First-principles data

Q: What does rev-vdW-DF2 give for BTe3O3F15 [P6_3/m, No. 176]?
A: The calculated Eg^dir is 4.406 eV.

Q: What does DFT (PBEsol) give for Ca4H6BrCl [C2/m, No. 12] (+1.5% uniaxial strain along [010])?
A: The calculated Eg^dir is 1.582 eV.

Task: estimate the hybrid DFT (HSE06) result for CaSr4O5 [C2/m, No. 12].
Answer: calculated Eg^dir 4.992 eV

Task: estimate the rSCAN result for PbSnS2 [Amm2] (-0.5% biaxial strain in the (001) plane).
Answer: calculated Eg^dir 1.131 eV

Task: estimate the GW (G0W0 from HSE06) result for K2In2IBr5 [P1].
Answer: calculated Eg^dir 2.939 eV

Q: What does sX-LDA give for NaLiSc2S4 [P3m1, No. 156] (at 4 GPa)?
A: The calculated Eg^dir is 3.137 eV.

Task: estimate the B3LYP result for Ba2Y2S5 [Ima2, No. 46].
Answer: calculated Eg^dir 3.369 eV

Task: estimate the evGW0@r²SCAN result for Ca5MgTe5S [Cm, No. 8] (-0.75% biaxial strain in the (100) plane).
Answer: calculated Eg^dir 3.626 eV

Q: What does WC give for ilmenite-type ZnSiO3?
A: The calculated Eg^dir is 4.200 eV.

Q: What does HSE06+D3 give for WSe2 [P-6m2, No. 187] (+3% biaxial strain in the (0001) plane, other dimensions held)?
A: The calculated Eg^dir is 1.672 eV, the orientationally averaged effective hole mass (harmonic average) is 0.751 m_e, the strain energy per atom is 26.78 meV per atom and the ⟨σ∥⟩ (tension positive) is 6.567 GPa.
When WSe2 (2H (Bernal-stacked) bilayer, P63/mmc) is measured, the hole mass is 0.38 m_e (few layers, 2 layers, scanning SET compressibility). When unstrained WSe2 (2H, P63/mmc) is measured, the smallest direct gap is 1.78 eV (single crystal, 117 K, A exciton series limit, n = 2 to 5, thickness above 200 nm, exciton absorption series).

Task: estimate the WC result for Pb2Hf2ZrO8 [C2/m, No. 12] (at 20 GPa).
Answer: calculated Eg^dir 2.985 eV

Q: What does MS0 give for CsRbPtC2 [P3m1, No. 156]?
A: The calculated Eg^dir is 1.200 eV.

Q: What does DD-r²SCANH give for C7H9N [Fdd2, No. 43] (at 1 GPa)?
A: The calculated Eg^dir is 6.990 eV.

Q: What does M06-SX give for SnSe [P2_1/m, No. 11]?
A: The calculated Eg^dir is 1.279 eV and the orientationally averaged effective hole mass (harmonic average) is 0.159 m_e.
Measurements on SnSe (orthorhombic (GeS-type, Pnma)) find a smallest direct gap of 1.07 eV (single crystal, 20 K, photoreflectance). Measurements on SnSe (orthorhombic, distorted NaCl, Pnma) find a hole mass of 0.15 m_e.

Task: estimate the hybrid DFT (HSE06) result for Cu3AgCd2Si2Te8 [C2, No. 5].
Answer: calculated Eg^dir 1.227 eV

Task: estimate the DFT (LDA) result for CSi5 [R32] (-0.5% biaxial strain in the (0001) plane) (remark: doubtful: the gap is so narrow that the bands may be crossed or inverted).
Answer: calculated Eg^dir 0.822 eV

Task: estimate the GW (G0W0 from PBEsol) result for Mg2SnCdSe4 [C2/m].
Answer: calculated Eg^dir 2.087 eV

Task: estimate the hybrid DFT (HSE06) result for Ag2HgGeSe3Te [Cm, No. 8].
Answer: calculated Eg^dir 0.375 eV

Q: What does hybrid DFT (HSE06) give for Sc2Ti2O7 [Fd-3m, No. 227] (at 8 GPa)?
A: The calculated Eg^dir is 4.031 eV.

Task: estimate the HSE06+D3(BJ) result for Zr2I5Br [Amm2].
Answer: calculated Eg^dir 0.876 eV

Task: estimate the rev-vdW-DF2 result for C16H10HgN4S4 [C2, No. 5] (at 2 GPa).
Answer: calculated Eg^dir 2.263 eV

Task: estimate the GAM result for rock-salt TlCl [Fm-3m] (+1% biaxial strain in the (110) plane).
Answer: calculated Eg^dir 2.649 eV
Measurements on unstrained TlCl (Pm-3m) find a smallest direct gap of 3.42 eV.

Task: estimate the mBJ result for Ba2Hg4Si3GeO14 [Pm, No. 6].
Answer: calculated Eg^dir 2.542 eV

Task: estimate the hybrid DFT (HSE06) result for YAlGeO5 [Pbam, No. 55] (+3.38% shear strain between [100] and [001]).
Answer: calculated Eg^dir 5.903 eV

Task: estimate the rSCAN result for SnSe2 [Fd-3m, No. 227] (on the lattice of SnS2).
Answer: calculated Eg^dir 0.499 eV
Experiment gives SnSe2 (phase not stated) a smallest direct gap of 1.97 eV (single crystal, 77 K, allowed direct transitions, n-type, optical absorption).

Task: estimate the B1WC result for PbMgF4 [Cmcm] (on the lattice of BaMgF4).
Answer: calculated Eg^dir 6.513 eV

Q: What does hybrid DFT (HSE06) give for 2H-Si (-1.2% biaxial strain in the (11-20) plane)?
A: The calculated Eg^dir is 1.594 eV.
Experimentally, unstrained Si (phase not stated) has a smallest direct gap of 3.4 eV (4.2 K, at the Γ point).

Task: estimate the DFT (LDA) result for coesite (SiO2) [C2/c, No. 15] (+1.6% biaxial strain in the (010) plane, other dimensions held).
Answer: calculated Eg^dir 5.589 eV
Experimentally, unstrained SiO2 (P42/mnm) has an optical gap of 8.75 eV (single crystal, 290 K, optical absorption threshold).

Q: What does HSE06+D3(BJ) give for Hf3ZrS5Te3 [P3m1] (+2.4% biaxial strain in the (0001) plane, other dimensions held)?
A: The calculated Eg^dir is 0.796 eV.

Task: estimate the WC result for Mg6TeSe5 [C2/m].
Answer: calculated Eg^dir 0.994 eV

Task: estimate the hybrid DFT (HSE06) result for FeGaO4 [I4_1md, No. 109].
Answer: calculated Eg^dir 1.254 eV and largest atomic spin magnetic moment 2.600 μB

Q: What does hybrid DFT (HSE06) give for AgCu2AsSO3 [Cm, No. 8]?
A: The calculated Eg^dir is 1.409 eV.